Computed values

Calculations on zinc-blende InP in F-43m (+0.8% uniaxial strain along [001]) with PBE+D3(BJ) yield an energy difference ΔE with respect to the unstrained lattice of 0.279 meV/atom and a σ (uniaxial, tension positive) of 0.446 GPa.

With PBE, we obtain for KLiH₂S₂ in P4̄m2 (at a pressure of 16 GPa) a theoretical E_gap of 1.37 eV.

Calculations on cubic Laves phase LaAl2 in Fd-3m with PW91 (remark: without LO-TO splitting) yield a highest optical phonon frequency at Γ of 310 cm-1.

With vdW-DF2, we obtain for YRuBi in F4̄3m a cell volume per atom of 27.2 Å^3/atom.

Calculations on lead titanate in P4mm ((100)-plane biaxial strain: +1.2%) with WC yield a theoretical lowest direct band-gap energy E_dir of 1.944 eV.

With PBE+U, we obtain for Rb₃VO₃F₂ in Fmm2 a largest atomic spin magnetic moment of 0.000 μB.

With PBE, we obtain for LaLuAl2O6 in Pmma (-1.2% biaxial strain in the (010) plane) a maximum distance from Lu to its first-shell neighbors of 2.329 angstrom and a lattice strain Δd/d0 of the (010) planes of 0.653 %.

In experiments on unstrained MgSiO3 (Pbca), the volume is 10.43 Å³/atom (diffraction). With rigid-ion Morse (force field), we obtain for LiNbO3-type magnesium metasilicate (+1.5% axial strain in the [0001] direction) a cell volume per atom of 9.0 Å^3/atom.